r2SCAN+rVV10 run on silver aluminate [Pna2_1] finished: mean electron effective mass = 0.39 m_e
r2SCAN meta-GGA run on HfO2: monoclinic HfO2 with 1 O and 2 Ta added, and 2 Hf removed, in charge state +1, structure 596c63 finished: energy from the start = -2.47 eV
r2SCAN+rVV10 run on lithium lutetium iodide (Li3LuI6) [C2] finished: formation energy = -1.43 eV/atom
r2SCAN+rVV10 run on CaAlSiH [P3m1] finished: net magnetic moment = 0.00 μB/atom
VASP (PBEsol with hybrid band edges) run on sodium-doped SnS (10^18.8 cm⁻³) codoped with chlorine (10^18.8 cm⁻³) and grown at T = 375 °C with anion share 1 finished: log10 of the holes per cm³ = 18.74, log10 of the compensating charge per cm³ = 18.59, log10 of the solubility per cm³ = 15.97, supersaturation = 0.175 eV
r2SCAN meta-GGA run on PbLa2S3F2 [P4/nmm] finished: density = 6.11 g/cm³, energy above competing phases = 18 meV/atom, cohesive energy = 5.40 eV/atom
r2SCAN meta-GGA run on vanadium gold aluminum carbide (V2Au4Al2C) [P-3m1] finished: formation energy = -0.32 eV/atom
DD-r2SCANH with spin-orbit coupling run on thallium lead chloride (TlPb2Cl7) [C2/m] finished: excess of the least direct gap over the band gap by DD-r2SCANH = 0.00 eV
HSE06 hybrid DFT run on molybdenum trioxide [R3c] finished: theoretical band gap = 3.82 eV; vs lab value: MoO3 (orthorhombic alpha-MoO3, Pnma): band gap = 3.2 eV
GGA-PBEsol run on Pd2SBr2 [I4_1/amd] finished: formation energy = -0.34 eV/atom
VASP (PBEsol with hybrid band edges) run on WS2, doped with 10^15.3 cm⁻³ Nb, grown at 675 °C with anion share 0.6 and 10^−0.5 bar of hydrogen, annealed at 650 °C (remark: hydrogen from H2 or its compound with the anion, whichever gives it the lower chemical potential) finished: log10 of the holes per cm³ = 15.16, acceptor level = 0.186 eV, log10 of the solubility per cm³ = 20.22, supersaturation = -1.51 eV
DD-r2SCANH with spin-orbit coupling run on Li3AgO2 [Iba2] finished: theoretical band gap = 3.25 eV
PBEsol rigid separation run on TiN on 2.5 nm HfO2 and 0.5 nm SiO2, oxygen plane with 2 N, contact plane with 2 Sc finished: work of separation = 6.96 J/m²
GGA-PBEsol run on sodium lithium hydride (NaLi4H5) [I4/m] finished: binding energy of a hydrogen-like donor = 22.59 meV, orbital radius of a hydrogen-like donor = 15.4 Å, static permittivity that screens a point charge = 19.9
r2SCAN+rVV10 run on sodium yttrium silicide (NaYSi) [Cmcm] finished: formation energy = -0.41 eV/atom
VASP (PBE) run on isolated Sb atom in bulk Ag subjected to −1.5 GPa at 410 °C (remark: positive pressure is hydrostatic tension) finished: exchange barrier = 0.476 eV, solute's relaxation volume = 7.69 Å³, activation energy of the solute's diffusion = 1.37 eV, log10 of the solute's D in cm²/s = -12.05
Our DFT code (PBEsol) run on SiC: 4H-SiC with 3 C and 1 H added, and 1 Si removed, in charge state +1, structure c3a26c finished: energy from the start = -0.38 eV
r2SCAN meta-GGA run on nickel rhodium gallium germanide (NiRhGaGe) [R3] finished: formation energy = -0.46 eV/atom
r2SCAN+rVV10 run on TaReO6 [Cm] finished: theoretical band gap = 1.49 eV
r2SCAN meta-GGA run on scandium zirconium fluoride (ScZrF7) [Cmmm] finished: formation energy = -4.10 eV/atom
HSE06 hybrid DFT run on NdPaN2Se [Pnnm] (remark: 4f levels left out) finished: theoretical least direct gap = 2.18 eV
r2SCAN meta-GGA run on HfNi2Si2 [I4/mmm], (103) surface finished: adsorption energy of whole H2 in r2SCAN = -0.41 eV
GGA-PBE run on NiAs-type niobium monosulfide(10-11) finished: surface energy = 1.05 J/m2
rev-vdW-DF2 run on PbI2 [Pmmn], (013) surface finished: surface energy = 0.15 J/m2